Computed values

| compound | symmetry | system | measured | theory | remark | result |
|---|---|---|---|---|---|---|
| CuBC4N4 | P-43m | - | - | DFT (LDA) | doubtful | harmonic mean of the directional hole effective masses 4.787 m_e |
| CsCl-type quicklime | - | at 6 GPa | CaO (Fm-3m) at ambient pressure: volume = 13.91 Å³/atom (diffraction) | DFT-r2SCAN | - | cell volume per atom 11.8 Å3/atom |